According to revPBE, As3 Au2 K10 P1 in P3m1 has an alloy formation enthalpy from the P63/mmc parent compounds K5AuAs2 and K5AuP2 of -0.090 meV atom⁻¹ and a hole effective mass (harmonic mean over directions) of 2.348 m_e. At the DFT (LDA) level, the As_Ge defect in Ge1 Ni4 Si3 in Pm (1 of 4 replaced) shows an a of 5.108 angstrom, a cell parameter along the b axis of 3.361 angstrom, a c of 5.522 angstrom, a ⟨d⟩ from the doped site to its 8 NNs of 2.445 angstrom and a relative change in mean atomic volume of 0.232 %. At the DFT-PBEsol level, MgFe2O4 in Fd-3m (remark: not the ground state) shows a theoretical band gap Eg of 0.0 eV. At the PBE0@PBE level, the (10-10) face of wurtzite cadmium sulfide (10.7 Å thick film) shows a CBM depth below vacuum of 3.8 eV. As measured, CdS (P63mc) has an electron affinity of 4.8 eV (single crystal, photoemission). According to hybrid DFT (HSE06), the Ga_i^0 defect in Ga3 In1 N4 in P6_3mc (calculated in a cell of 48 atoms) has a theoretical largest eigenvalue gap in the neighborhood of the Fermi level of 1.736 eV, a theoretical HOMO-LUMO gap of 0.103 eV, a total spin magnetic moment of the cell of 0.981 μ_B and a maximum atom-resolved spin moment of 0.096 μ_B. Measurements on Ga3 In1 N4 (alloy, P63mc) find a band gap of 2.55 eV (film, 105 nm, 295 K, optical transmission). At the DFT (LDA) level, wurtzite magnesium telluride in P6_3mc (remark: doubtful: it includes the strain energy of another functional's geometry) shows a formation energy of -0.8 eV per atom. In the lab, it shows a formation enthalpy of -208 kJ/mol (wurtzite (B4), 298 K). According to DFT-PBEsol, the V_Ni^0 defect in As1 Ni1 Rh1 in P4/nmm (vs. pure elements, 24 atoms/cell) has a formation enthalpy of 0.5 eV. According to PET-MAD-S 1.6 (machine-learned potential), Al1 Ga4 Zn3 in Imm2 has an alloy formation enthalpy from the Aem2 parent compounds GaAl and GaZn of -2.879 meV atom⁻¹. At the DFT-PBEsol level, the (010) face of Si2 Ti1 Zr1 in Pmn2_1 (13.4 Å thick film) shows a density of states N(E) averaged over approximately EF ± 0.2 eV of 0.554 states/eV per atom. At the PET-OMAD-S+D3(BJ) (machine-learned potential) level, BiSbSTe2 in R3m shows a modulus of rigidity (Hill average) of 21.80 GPa, a Young's modulus E in the Hill approximation of 56.68 GPa, an elastic constant C11 of 80.48 GPa, an elastic constant C12 of 30.74 GPa, an elastic constant C13 of 37.31 GPa and an elastic constant C33 of 56.69 GPa. At the PW91 level, the (111) face of L12 PtNi3 (4.2 Å thick film) shows an E_vac − EF of 5.0 eV. At the DFT-PBEsol level, the Si_i^0 defect in sinoite (disilicon dinitride oxide) (vs. pure elements, 30 atoms/cell) shows a formation enthalpy of 5.1 eV.